Computed values

When YNi3Si2 in P6/mmm (on the lattice of YRh3Si2) is calculated with r²SCAN, the D(E) averaged from about 0.2 eV below to about 0.2 eV above EF is 0.669 states/eV per atom and the maximum spin magnetic moment on a single atom is 0.000 μ_B.
When ZrTaS₂Te₂ in P3m1 (-1.2% strain applied along the [11̄00] axis) is calculated with r2SCAN+D3(BJ), the D(E) averaged from about 0.2 eV below to about 0.2 eV above EF is 0.550 states/eV per atom, the elastic strain energy is 0.903 meV per atom and the σ_uniaxial (tensile > 0) is -0.974 GPa.
We ran LDA on In₄NPSb₂ in R3m and found that its D(E) averaged from about 0.2 eV below to about 0.2 eV above EF is 0.162 states/eV per atom.
We ran HISS on beta-zirconium monosilicide in Cmcm (-2% strain applied along the [001] axis) and found that its D(E) averaged from about 0.2 eV below to about 0.2 eV above EF is 0.215 states/eV per atom, its average band velocity magnitude at EF is 5.887 10⁵ m/s, its elastic strain energy is 4.387 meV per atom and its σ_uniaxial (tensile > 0) is -4.210 GPa.
We ran r2SCAN+rVV10 on Co2Cu3Ni3 in Pm and found that its D(E) averaged from about 0.2 eV below to about 0.2 eV above EF is 0.703 states/eV per atom, its spin polarization ratio near the Fermi energy is -57.64 % and its maximum spin magnetic moment on a single atom is 2.047 μ_B.
We ran r²SCAN on CoNiSi2 in P21 (+1.2% biaxial strain in the (010) plane) (remark: doubtful: the average over energy may be far from the value at the Fermi level itself, and can even change the other way) and found that its D(E) averaged from about 0.2 eV below to about 0.2 eV above EF is 0.387 states/eV per atom.
We ran GGA-PBEsol on Ca₂SmIr in Cmcm and found that its D(E) averaged from about 0.2 eV below to about 0.2 eV above EF is 3.065 states/eV per atom, its spin polarization ratio near the Fermi energy is 82.61 % and its maximum spin magnetic moment on a single atom is 5.537 μ_B.
We ran r2SCAN+D3(BJ) on Sb2Ga2Se3Te3 in P2/m and found that its D(E) averaged from about 0.2 eV below to about 0.2 eV above EF is 0.331 states/eV per atom.
We ran GGA-PBEsol on Ta₃HgN in Cmcm (same cell size and shape as Ta₃ZnN) and found that its D(E) averaged from about 0.2 eV below to about 0.2 eV above EF is 0.444 states/eV per atom.
We ran GGA-PBEsol on CaTiMnP₂ in I4̄m2 and found that its D(E) averaged from about 0.2 eV below to about 0.2 eV above EF is 0.674 states/eV per atom, its spin polarization ratio near the Fermi energy is 26.13 % and its maximum spin magnetic moment on a single atom is 1.978 μ_B.
When Fe₄CoSn₂ in R3̄m is calculated with LAK, the D(E) averaged from about 0.2 eV below to about 0.2 eV above EF is 0.394 states/eV per atom, the spin polarization ratio near the Fermi energy is -35.22 % and the maximum spin magnetic moment on a single atom is 2.917 μ_B.
We ran GGA-PBEsol on NiGaO₃ in P6₃/mmc (same cell size and shape as MnGaO₃) and found that its D(E) averaged from about 0.2 eV below to about 0.2 eV above EF is 0.264 states/eV per atom, its spin polarization ratio near the Fermi energy is 97.01 % and its maximum spin magnetic moment on a single atom is 0.755 μ_B.
When TaFe₂ in Fd3̄m is calculated with GGA-PBEsol, the D(E) averaged from about 0.2 eV below to about 0.2 eV above EF is 1.375 states/eV per atom, the spin polarization ratio near the Fermi energy is -14.90 %, the VRH shear modulus G is 113.1 GPa, the E_VRH is 285.4 GPa, the elastic constant C11 is 322.3 GPa and the elastic constant C12 is 137.9 GPa. In experiments on TaFe2 (P63/mmc), the Young's modulus is 282 GPa (nanoindentation).
When MoNiAg2Al6 in Amm2 (at 6 GPa) is calculated with HISS, the D(E) averaged from about 0.2 eV below to about 0.2 eV above EF is 0.163 states/eV per atom.
We ran r²SCAN on PtPd₇ in Cmmm and found that its D(E) averaged from about 0.2 eV below to about 0.2 eV above EF is 2.033 states/eV per atom.
We ran GGA-PBEsol on Ga5P4As in R-3m (on the lattice of In5P4As) (remark: doubtful) and found that its D(E) averaged from about 0.2 eV below to about 0.2 eV above EF is 0.572 states/eV per atom.
We ran GGA-PBEsol on Rh3CuAl4 in Pmmm and found that its D(E) averaged from about 0.2 eV below to about 0.2 eV above EF is 0.390 states/eV per atom.
When Mg₂Pt₄B in Cmmm is calculated with LDA, the D(E) averaged from about 0.2 eV below to about 0.2 eV above EF is 0.305 states/eV per atom.
We ran GGA-PBEsol on PdNi2Si2 in I4/mmm (at 4 GPa) and found that its D(E) averaged from about 0.2 eV below to about 0.2 eV above EF is 0.585 states/eV per atom.
When UCo₂Ge₂ in I4/mmm is calculated with LDA, the D(E) averaged from about 0.2 eV below to about 0.2 eV above EF is 1.879 states/eV per atom, the spin polarization ratio near the Fermi energy is 61.87 % and the maximum spin magnetic moment on a single atom is 1.304 μ_B.
When Sc₂FeSn₄Ge₂ in I4/mmm is calculated with HSE (remark: doubtful), the D(E) averaged from about 0.2 eV below to about 0.2 eV above EF is 0.108 states/eV per atom.
We ran SG4 on NiAgCu₆ in Pmm2 ((010) in-plane biaxial strain of +2%, no out-of-plane cell relaxation) and found that its D(E) averaged from about 0.2 eV below to about 0.2 eV above EF is 0.412 states/eV per atom.
When La4SnSbTe2 in P2/m (on the lattice of La4SnAsTe2) is calculated with HSE, the D(E) averaged from about 0.2 eV below to about 0.2 eV above EF is 0.269 states/eV per atom, the VRH shear modulus G is 33.69 GPa, the E_VRH is 85.98 GPa, the Poisson's ratio (Hill) is 0.276, the aggregate compressional wave velocity VP is 4.078 km/s and the shear sound speed (polycrystalline) is 2.267 km/s.
When yuanjiangite (AuSn) (-2% equibiaxial strain in (0001)) is calculated with HSEsol, the D(E) averaged from about 0.2 eV below to about 0.2 eV above EF is 0.300 states/eV per atom and the average band velocity magnitude at EF is 12.77 10⁵ m/s.
When Ca6Y2O in Fm-3m (on the lattice of Ca6Sc2O) is calculated with GGA-PBEsol, the D(E) averaged from about 0.2 eV below to about 0.2 eV above EF is 1.645 states/eV per atom.
We ran M06-SX on Pd6Si in P4/mmm (at 6 GPa) and found that its D(E) averaged from about 0.2 eV below to about 0.2 eV above EF is 0.207 states/eV per atom.
When Fe6ZnGe in P4/mmm is calculated with r²SCAN, the D(E) averaged from about 0.2 eV below to about 0.2 eV above EF is 0.412 states/eV per atom, the spin polarization ratio near the Fermi energy is -41.18 % and the maximum spin magnetic moment on a single atom is 2.688 μ_B.
When Sc₃Ir₂Zn in P4/mmm is calculated with HSE, the D(E) averaged from about 0.2 eV below to about 0.2 eV above EF is 0.193 states/eV per atom.
We ran r2SCAN+D3(BJ) on C40 titanium disilicide and found that its D(E) averaged from about 0.2 eV below to about 0.2 eV above EF is 0.361 states/eV per atom.
We ran BEEF-vdW on MgLa₂Co₂ in Cmmm (-1.2% strain applied along the [001] axis) and found that its D(E) averaged from about 0.2 eV below to about 0.2 eV above EF is 1.158 states/eV per atom, its spin polarization ratio near the Fermi energy is -34.80 % and its maximum spin magnetic moment on a single atom is 0.921 μ_B.
We ran GGA-PBEsol on bcc elemental tantalum and found that its D(E) averaged from about 0.2 eV below to about 0.2 eV above EF is 1.331 states/eV per atom and its average band velocity magnitude at EF is 6.062 10⁵ m/s.
When Hf₃Ti₃CoSb₂ in P6̄2m (same cell size and shape as Hf₃Zr₃CoSb₂) is calculated with rSCAN, the D(E) averaged from about 0.2 eV below to about 0.2 eV above EF is 0.828 states/eV per atom.